Calculated properties

According to r²SCAN+SOC, GaAu₂Y₃Mg₃ (P-62m, No. 189) (remark: doubtful) has an electronic density of states near the Fermi level (within about 0.2 eV) of 0.569 states/eV per atom.
According to HSE06, BiSbSi₂O₇ (C2, No. 5) has a mean bond length at the Bi site for 6-fold coordination of 2.373 Å and a mean bond length at the Sb site for 6-fold coordination of 2.317 Å.
At the r²SCAN level, VMo4Ge3 (C2/c) shows a length of lattice vector a of 10.96 Å, a b-axis length of 9.815 Å and a c-axis length of 4.882 Å.
At the HSE06 level, ZnAgTi₄ (P4/mmm, No. 123) shows a volume per atom of 16.6 A^3/atom.
According to SevenNet-0 (machine-learned potential), Sr3Ca3Sn10 (C2) has an arithmetic mean of the Voigt and Reuss shear moduli of 6.12 GPa, a modulus of elasticity (Hill average) of 17.16 GPa, a maximum zone-centre vibrational frequency of the computational cell of 133.1 1/cm, a mixing energy relative to Sr₃Sn₅ and Ca₃Sn₅ in the Cmcm structure of 9.513 meV atom⁻¹, a Poisson's ratio (Hill) of 0.402 and a longitudinal wave speed cL in a polycrystal of 2.640 km/s.
At the PBEsol+SOC level, Ti_Hf in Pd₃Hf (Pm-3m, No. 221) (1 in every 8 substituted) shows a largest magnitude of the atomic orbital moment μL of 0.007 Bohr magnetons.
At the GGA-PBEsol level, Co₂YGe₂ (P4/nmm, No. 129) shows an enthalpy of formation of -0.63 eV per atom.
When bulk TiAs (P63/mmc) is measured, the band gap is 0 eV (metallic, no gap). At the r²SCAN+SOC level, the (001) surface plane of TiAs (P2₁3, No. 198) (10.0 Å thick) shows a theoretical bandgap energy of 0.00 eV.